Calculated properties

We ran DFT (LDA) on cobalt nickel silicide (CoNi₃Si₈) (#65) (ε_biax = +1% in the (001) plane, all other strains zero) and found that its calculated Eg is 0.00 eV.

When InGa2P3 (C2221) is calculated with DFT-PBEsol, the mass density is 4.422 g/cm3, the nearest-neighbor distance averaged over all atoms is 2.388 Å, the a is 5.595 Å, the unit-cell edge length b is 16.71 Å, the unit cell dimension c is 5.580 Å and the mean bond length between the P site and its 4 nearest neighbours is 2.419 Å.

We ran GLLB-SC on yttrium aluminum oxide (YAl₃O₆) (#12) (ε_biax = -2.4% in the (001) plane) (remark: doubtful) and found that its hole effective mass mh* harmonically averaged over directions is 1.400 mₑ.

We ran PET-MAD-S 1.6+D3(BJ) (machine-learned potential) on ordered K₀.₅Rb₀.₅AuO₂ (#38) (ε_biax = -3% in the (001) plane) and found that its average volume per atom is 19.1 A^3/atom.

When CsCl-type SiRu (ε_biax = -0.8% in the (001) plane) is calculated with AM05, the average volume per atom is 12.2 A^3/atom.

Measurements on In0.5Ga0.5N (alloy, wurtzite, P63mc) find a band gap of 1.75 eV (film, 295 K, optical absorption). We ran DFT (LDA) on ordered In₀.₅Ga₀.₅N (#160) and found that its calculated Eg is 0.40 eV.

When a sheet of PbO (+1.5% biaxial strain in its plane) is calculated with PET-OMat-S (machine-learned potential), the E_strained − E_unstrained is 3.148 meV/atom and the mean in-plane stress (σxx + σyy)/2 (negative in compression) is 0.783 N/m.

We ran DFT-PBEsol on a two-dimensional crystal of Bi₃SbSe₂Te₄ (+1.5% in-plane biaxial strain) (remark: doubtful) and found that its electron affinity (EA) is 5.02 eV.

We ran DFT-PBE on magnesium manganese germanide (MgMnGe) (#129) (uniaxial strain ε = -2.25% along [001]) and found that its calculated Eg is 0.00 eV.

When hafnium vanadium aluminum silicide (Hf₃VAlSi₃) (#6) (+3.6% strain along [010], no Poisson relaxation) is calculated with DFT-PBEsol, the nearest-neighbor distance averaged over all atoms is 2.580 Å, the shortest V–neighbor distance in the first coordination shell is 2.588 Å and the longest center-to-vertex distance in the V coordination polyhedron is 2.780 Å.

We ran PET-MAD-S 1.6 (machine-learned potential) on ordered Mg₀.₅Hg₀.₅S (#160) (-2.4% strain along [11-20], no Poisson relaxation) (remark: without LO-TO splitting) and found that its highest-frequency Γ mode without LO–TO splitting is 344 cm⁻¹.

We ran PBE0@PBE on a two-dimensional crystal of magnesium tin oxide (MgSn₂O₃) and found that its calculated minimum vertical band gap is 3.896 eV.

We ran WC on BiInAsSb (#160) and found that its N(E) within ~0.2 eV of EF is 0.574 states/eV per atom.

We ran DFT-PBEsol on WRuP₂Cl₂ (#187) and found that its N(E) within ~0.2 eV of EF is 0.463 states/eV per atom.

We ran DFT-PBE on Si₅P₆O₂₅ (#148) (ε_biax = +2.4% in the (0001) plane) and found that its calculated minimum vertical band gap is 5.391 eV.

As measured, unstrained BaZrO3 (cubic perovskite, Pm-3m) has a highest zone-centre phonon of 520 cm⁻¹ (ceramic, IR spectroscopy). When cubic barium zirconate (#221) (ε_biax = -0.8% in the (110) plane) is calculated with DFT-PBE (remark: without LO-TO splitting), the highest-frequency Γ mode without LO–TO splitting is 493 cm⁻¹.

When vanadium molybdenum carbide (VMoC) (#119) is calculated with DFT-PBE, the N(E) within ~0.2 eV of EF is 0.716 states/eV per atom.

We ran DFT-PBE on intermetallic Co₃Pd₂Ni₃ (#6) (ε_biax = +2% in the (001) plane) and found that its N(E) within ~0.2 eV of EF is 1.319 states/eV per atom, its spin polarization P close to the Fermi level is -76.48 %, its maximum local spin moment is 1.874 Bohr magnetons, its E_strained − E_unstrained is 9.472 meV/atom and its mean biaxial stress (tension positive) is 6.026 GPa.

We ran DFT-PBE on scandium yttrium nitride (ScYN₂) (#5) and found that its formation energy per atom is -1.74 eV per atom.

When ZnSiAs2 (I-42d) is measured, the formation enthalpy is -92.9 kJ/mol. We ran MACE-MPA-0 (machine-learned potential) on zinc silicon arsenide (#160) and found that its formation energy per atom is -0.10 eV per atom.

Experiment gives NaSbSe2 (Fm-3m) a band gap of 1.3 eV (298 K, approximate). We ran DFT-PBE on NaSbSe₂ (#13) and found that its calculated minimum vertical band gap is 0.690 eV.

When ordered Cd₀.₅Zn₀.₅S₀.₅Se₀.₅ (#156) (ε_biax = -1.5% in the (0001) plane) is calculated with PET-OMat-S (machine-learned potential) (remark: without LO-TO splitting), the highest-frequency Γ mode without LO–TO splitting is 262 cm⁻¹.

We ran DFT (LDA) on AsPSeTe₂ (#160) and found that its hole effective mass mh* harmonically averaged over directions is 0.180 mₑ, its VRH shear modulus G is 28.10 GPa, its isotropic Young's modulus in the Voigt–Reuss–Hill (VRH) scheme is 69.64 GPa, its elastic stiffness constant C11 is 120.7 GPa and its elastic stiffness constant C12 is 26.76 GPa.

When intermetallic Cu₃Al₅ (#6) (+2% strain along [100], no Poisson relaxation) is calculated with DFT-PBE, the nearest-neighbor distance averaged over all atoms is 2.650 Å, the shortest Al–neighbor distance in the first coordination shell is 2.575 Å and the longest center-to-vertex distance in the Al coordination polyhedron is 2.961 Å.